Simulation summary

niobium arsenide [I41md] by DFT-PBE -> atomic volume 17.7 A^3/atom [observed: volume 17.39 Å³/atom (diffraction)]
Ta2ZrN3 [P-6m2], Cl on the N site (site 3 of 4), doped with 16.7% chlorine by DFT-PBEsol -> electronic DOS in a window of about ±0.4 eV centered on the Fermi energy 0.568 states/eV per atom